Simulation summary

| crystal | space group | system | theory | remark | volume [Å³ per atom] | experiment |
|---|---|---|---|---|---|---|
| Heusler SnCo2Mn | - | +2% uniaxial deformation along [110] | PET-OMat-S (machine-learned potential) | - | 14 | unstrained SnCo2Mn (Fm-3m): volume 13.57 Å³/atom (diffraction) |
| tetragonal Pb2CdTe3 (lead cadmium telluride) | I4/mmm | - | PBEsol | - | 31 | - |
| SnMg5Se4Te2 | P3m1 | - | HSE06 | - | 30 | - |
| orthorhombic SnPtO4 (tin platinum oxide) | Cmmm | +0.75% (100) biaxial strain | rev-vdW-DF2 | - | 12 | - |
| orthorhombic V4WCr3N4 (vanadium tungsten chromium nitride) | Amm2 | - | r²SCAN | - | 10 | - |
| orthorhombic RuZr2N (ruthenium zirconium nitride) | Immm | - | MACE-MPA-0 (machine-learned potential) | - | 16 | - |
| orthorhombic WMo3VC5 (tungsten molybdenum vanadium carbide) | Amm2 | +1% uniaxial deformation along [001] | PBEsol | - | 10 | - |
| cubic SrSnO3 | Pm-3m | +1.5% biaxial strain in the (111) plane | BLYP+D3(BJ) | - | 14 | unstrained SrSnO3 (Pnma): volume 13.07 Å³/atom (diffraction) |
| hexagonal dihafnium sulfide | P63/mmc | - | r²SCAN | - | 19 | - |
| monoclinic MgV5O12 (magnesium vanadium oxide) | C2 | -2% uniaxial deformation along [100] | HSE06 | - | 13 | - |
| cubic Ta-Co compound TaCo2 | Fd-3m | P = 6 GPa | MACE-MPA-0 (machine-learned potential) | - | 12 | TaCo2 (Fd-3m) at ambient pressure: volume 12.59 Å³/atom (diffraction) |
| monoclinic Al2In3P2N2As | Pm | +1% uniaxial deformation along [001] | SG4 | - | 19 | - |
| BaMn2As2 | I4/mmm | - | PBEsol | - | 21 | - |
| monoclinic MnBSi | P21/m | - | HSE06 | - | 10 | - |
| monoclinic Ni5Ge (nickel germanide) | C2/m | +2% (100) biaxial strain | r²SCAN | - | 11 | - |
| cubic Pt5O8 (platinum oxide) | F-43m | - | PET-OMat-S (machine-learned potential) | - | 14 | - |
| monoclinic Ba-Au-Al-Tl compound Ba2Au6AlTl5 | Pm | - | r2SCAN+D4 | - | 25 | - |
| cubic U-Ni compound UNi5 | F-43m | +1.5% (111) biaxial strain | r²SCAN | - | 13 | - |
| monoclinic CrTi2Te4 (chromium titanium telluride) | C2/m | ferromagnetic alignment | BEEF-vdW | - | 26 | - |
| Ag2CdGeSeTe3 | Cm | Cm order with 50% unlike pairs | PET-OMat-S (machine-learned potential) | - | 32 | - |
| orthorhombic ordered Mo0.25W0.75Te2 | Imm2 | - | rev-vdW-DF2 | - | 25 | - |
| tetragonal Sr2HfTiSe6 (strontium hafnium titanium selenide) | P4mm | P = 1 GPa | PBEsol | - | 26 | - |
| rhombohedral AgNa2Fr3SbP | R3m | - | r²SCAN | - | 37 | - |
| orthorhombic Pd-Ni compound Pd5Ni7 | Cmmm | - | PBEsol | - | 12 | - |
| trigonal In2B2P3As | P3m1 | - | r2SCAN+rVV10 | - | 18 | - |
| hexagonal Fe-Mo compound Fe2Mo | P63/mmc | +0.75% (11-20) biaxial strain | EAM (force field) | - | 13 | - |
| CHP5O3 | Cc | - | LDA | - | 13 | - |
| cubic V-Fe-Co-Ga compound VFeCoGa | F-43m | -1.6% uniaxial deformation along [001] | r²SCAN | doubtful | 12 | - |
| Ti3VCo4 | P4/mmm | - | SevenNet-l3i5 (machine-learned potential) | doubtful: it relaxed to a cell whose proportions differ from the given one's by over 8% | 13 | - |
| TiO2 | P6222 | started as P6222 | LDA | - | 19 | TiO2 (P42/mnm): volume 10.41 Å³/atom (diffraction) |
| monoclinic AsOF | P21 | - | rVV10 | - | 16 | - |
| Hf2Ti3CN4 | I4mm | - | PBEsol | - | 10 | - |